Computed values

Q: What does RPBE give for a (01-12) slab of V5Ga2C3 in R-3m, #166 (remark: on (01−12), next to Ga and V)?
A: The E_a(N2(g) dissociative adsorption, RPBE) is 1.22 eV, the activation barrier E_a for N2(ads) dissociation calculated with the RPBE functional is 1.61 eV, the RPBE transition-state energy for N2 dissociation is 1.22 eV and the DFT-RPBE energy of side-by-side N2 dissociation products is -0.80 eV.

Q: What does r2SCAN meta-GGA give for CaAuSn in Imm2, #44?
A: The total magnetic moment per atom is 0.00 Bohr magnetons per atom.

Task: estimate the r2SCAN meta-GGA result for Sr2Pt4Si2As in I-4m2, #119.
Answer: bulk modulus 114 GPa

Q: What does the study of doping limits (r2SCAN+rVV10, against HSE06's band edges) give for Hg5Ga2Se8 in I-4m2?
A: The n-type Fermi-level limit below E_C is -0.37 eV and the p-type Fermi-level pinning energy above the valence-band maximum is 0.56 eV.

Q: What does r2SCANh give for Y2TiSnO7 in Imma, #74?
A: The calculated band gap is 4.34 eV.

Task: estimate the r2SCAN meta-GGA result for a (001) slab of BiTh2N2 in I4/mmm, #139 (remark: on the Th side of (001), nearest to Th).
Answer: r²SCAN barrier height E_b for dissociative chemisorption of gaseous H2 0.079 eV

Task: estimate the r2SCAN+rVV10 result for neutral V_Cd in CdGaSbS in R3m, #160.
Answer: vacancy-induced change in total magnetic moment 0.00 μ_B

Q: What does HSE06 hybrid DFT give for CuAlCr4S8 in F-43m, #216?
A: The calculated band gap is 2.12 eV.

Q: What does HSE06 hybrid DFT give for V3Si2O8 in Cmce, #64?
A: The calculated band gap is 1.77 eV.

Task: estimate the r2SCAN+rVV10 result for ordered Mg0.75Cd0.25Te in P-43m, #215.
Answer: ⟨γ⟩_Wulff 0.45 J m-2, particle flatness (Wulff model) 1, elongation of the crystal's equilibrium form 1, Wulff crystal sphericity 0.916 and nanoparticle formation energy (size 5 nm) -0.775 eV/atom

In the lab, Gd2Sn2O7 (Fd-3m) shows a band gap of 4.9 eV (experimental value quoted from Pei et al.).
Q: What does r2SCAN meta-GGA give for Gd2Sn2O7 in Fd-3m, #227?
A: The calculated E_g (direct) is 3.61 eV and the calculated band gap in the presence of spin-orbit coupling is 3.60 eV.

Q: What does r2SCAN meta-GGA give for BiTiNbO6 in P1, #1?
A: The crystal density is 6.12 g/cm3, the decomposition energy (negative if stable) is 10 meV/atom and the cohesive energy (E_coh) is 6.02 eV/atom.

Q: What does r2SCAN meta-GGA give for the (112) surface of La2Ni4CuGe3 in P-4m2?
A: The adsorption energy of H2O calculated with the r²SCAN functional is -0.84 eV, the adsorption energy of NH3 calculated with the r²SCAN functional is -0.91 eV and the ΔE_ad(H2O) − ΔE_ad(NH3) from DFT with r²SCAN is 0.073 eV.

Task: estimate the r2SCAN meta-GGA result for CaPt2Zn4 in P4_2/mnm, #136.
Answer: E_form -0.65 eV/atom

Q: What does r2SCAN+rVV10 give for GeTeSe in P2_1/m, #11?
A: The formation energy E_f of the most favorable swap defect between two different elements is 0.95 eV.

Task: estimate the r2SCAN with independent particles and HSE06's gap, where absorption reaches 1 per μm result for Rb2MgSnTe4 in I-42m, #121 (gap: HSE06, wavelength: 589, thickness: 500) (remark: by direct transitions alone, 0.66 eV above the indirect gap).
Answer: threshold energy hν for an absorption coefficient of 1 per micron 2.47 eV

Q: What does DFT (PBEsol) give for LiCoAs in P4/nmm?
A: The crystal density is 5.67 g/cm3, the decomposition energy (negative if stable) is -20 meV/atom and the DOS(E_F) is 0.76 per eV per atom.

Task: estimate the r2SCAN+rVV10 result for the (100) surface of Na2PdP2O7 in C2/c (remark: about 2.0 eV more on a face of like energy).
Answer: χ (semilocal DFT) 3.49 eV and semilocal ionization energy 5.50 eV

Q: What does r2SCAN meta-GGA give for ZrTaNi6 in P-6m2, #187?
A: The E_form is -0.38 eV/atom.

Q: What does r2SCAN meta-GGA give for a (10-13) slab of Ti2Ta3Mo4 in P-3m1, #164?
A: The work function is 4.65 eV.

Task: estimate the r2SCAN meta-GGA result for Rb3NaMo2O8 in P-3m1, #164.
Answer: crystal density 3.88 g/cm3, decomposition energy (negative if stable) -3 meV/atom and cohesive energy (E_coh) 4.93 eV/atom

Task: estimate the RPA, on RPBE's structures result for a (10-10) slab of NiAs-type ScTe in P6_3/mmc, #194 (sites: 1).
Answer: ΔE_ads of CH3 at the RPA level -0.01 eV

Task: estimate the r2SCAN meta-GGA result for a dilute V impurity in Fe5Co4 in I4/mmm, #139.
Answer: V solution energy E_sol -0.05 eV, V dissolution enthalpy under solute-saturated conditions 0.11 eV and misfit volume of V 2.5 Å³

Task: estimate the r2SCAN+rVV10 result for Nd5AlSe4 in I4/m, #87 (remark: 4f moments left out).
Answer: total magnetic moment per atom 0.00 Bohr magnetons per atom

Experiment gives NaNbO3 (Pbcm) a band gap of 3.4 eV (approximate typical value).
Q: What does HSE06 hybrid DFT give for T2-phase NaNbO3?
A: The calculated band gap is 3.01 eV.

Q: What does r2SCAN meta-GGA give for a (110) slab of TiPt2Cu in I4/mmm, #139?
A: The work function is 4.52 eV.

Q: What does r2SCAN meta-GGA give for Pd5Au5In2 in C2/m, #12?
A: The calculated band gap is 0.00 eV.

Task: estimate the r2SCAN meta-GGA result for a dilute Hg solute in V3SiC in Cmcm.
Answer: Hg solution energy E_sol 1.56 eV, Hg dissolution enthalpy under solute-saturated conditions 1.56 eV and misfit volume of Hg 8.7 Å³

Task: estimate the a hybrid's calculation of manganese's light (HSE06 ΔSCF on r2SCAN+U's structure, scaled to measurement) result for Ca3GeSi2O9 in P-1.
Answer: luminescence energy of divalent manganese 1.979 eV

Task: estimate the r2SCANh result for BiGa24Al7N32 in P1, #1.
Answer: calculated band gap 2.04 eV

Q: What does r2SCAN+rVV10 give for Ce2NiRh3 in R-3m, #166?
A: The E_form is -0.67 eV/atom.

Q: What does r2SCAN meta-GGA give for a (11-1) slab of Dy2Ir2Sn in C2/c, #15?
A: The surface energy σ is 1.26 J m-2.